KNa2P (space group Pmmn), +0.75% biaxial strain in the (001) plane by PET-OMAD-S (machine-learned potential) -> volume per atom 27.8 Å^3/atom
L12 Pt<sub>3</sub>Sn, +1% biaxial strain in the (111) plane by LDA -> volume per atom 16.0 Å^3/atom; vs measured: unstrained Pt3Sn (Pm-3m): volume = 16.00 Å³/atom (diffraction)
Ge<sub>2</sub>SiN<sub>4</sub> (space group Imma), -2.25% biaxial strain in the (001) plane by HSE06 -> calculated minimum vertical band gap 3.802 eV
PdNb2S4Se2 (space group C2/m) by rVV10 -> volume per atom 20.9 Å^3/atom
NaCa<sub>2</sub>BiO (space group P4/mmm) by SOGGA -> volume per atom 21.3 Å^3/atom
Hf<sub>3</sub>TiP<sub>4</sub> (space group P3m1) by r²SCAN+SOC -> electronic DOS in a window of about ±0.2 eV centered on the Fermi energy 0.283 states/eV per atom
Cd<sub>2</sub>Mn<sub>5</sub>Te<sub>7</sub> (space group R3m) by r²SCAN (remark: not the ground state) -> volume per atom 33.1 Å^3/atom
Fr<sub>3</sub>TeS (space group P-6) by PBEsol -> second-order elastic constant C<sub>33</sub> 18.78 GPa, second-order elastic constant C<sub>44</sub> 8.27 GPa, highest Γ-point phonon frequency of the simulation cell 466.1 cm-1, VRH Poisson's ratio 0.306, polycrystalline longitudinal sound velocity 1.925 km/s, transverse elastic wave velocity in the polycrystal 1.018 km/s
MgLu<sub>2</sub>SiO<sub>6</sub> (space group I4/m) by r²SCAN (remark: without LO-TO splitting) -> top zone-centre optical mode 831 cm-1
Ba2LaRuO6 (space group R-3), -2% uniaxial strain along [11-20] by HSE06 (remark: not the ground state) -> net spin moment 0.30 μB per atom
SrCu2Te2 (space group I4/mmm), +1.2% uniaxial strain along [100] by PET-MAD-S 1.6+D3(BJ) (machine-learned potential) (remark: without LO-TO splitting) -> top zone-centre optical mode 149 cm-1
MgCdSeTe (space group R3m) by r²SCANh -> calculated minimum vertical band gap 2.004 eV
ScAl<sub>2</sub>GaN<sub>4</sub> (space group Pmm2) by HSE06 -> calculated minimum vertical band gap 3.834 eV
SrSbPO<sub>6</sub> (space group P312) by optPBE-vdW -> lowest ω<sub>opt</sub>(Γ) (< 0 if imaginary) 130.7 cm-1
Ge<sub>5</sub>C (space group P2<sub>1</sub>) by PBEsol -> volume per atom 17.0 Å^3/atom
TaAuCu (space group P-6m2) by EAM (force field) -> lowest ω<sub>opt</sub>(Γ) (< 0 if imaginary) -46.01 cm-1
Rb<sub>2</sub>LiRhBr<sub>6</sub> (space group P-3m1), +3% uniaxial strain along [11-20], other dimensions held by r²SCAN (remark: without LO-TO splitting) -> top zone-centre optical mode 285 cm-1
Na<sub>2</sub>PdO<sub>3</sub> (space group C2/m) by LDA -> volume per atom 10.6 Å^3/atom
NiAlGe (space group F-43m), +1.6% uniaxial strain along [110] by r²SCAN -> lowest ω<sub>opt</sub>(Γ) (< 0 if imaginary) 202.9 cm-1
CsNa<sub>2</sub>CuO<sub>2</sub> (space group I4/mmm) by r²SCAN -> heat of formation -1.24 eV atom⁻¹
SrPd<sub>2</sub>P<sub>2</sub> (space group I4/mmm) by PBEsol -> phonon contribution to the basal-plane electrical resistivity at 300 K 29.03 μΩ-cm, phonon resistivity ρ<sub>ph</sub> parallel to c at T = 300 K 11.79 μΩ-cm, λ<sub>ep</sub> 0.436, electronic mean free path ℓ at 300 K 7.616 nm; vs measured: electron–phonon coupling constant = 0.42 (single crystal, by McMillan's formula)
RhSn (space group P6<sub>3</sub>/mmc) by WC (remark: without LO-TO splitting) -> top zone-centre optical mode 204 cm-1
Au<sub>2</sub>GeS<sub>3</sub> (space group Cc) by evGW0@r²SCAN -> calculated bandgap 0.93 eV
CsKRb<sub>2</sub>Ag<sub>4</sub>Te<sub>4</sub> (space group I4mm) by r²SCAN (remark: doubtful) -> hole conductivity effective mass (directional harmonic mean) 0.471 mₑ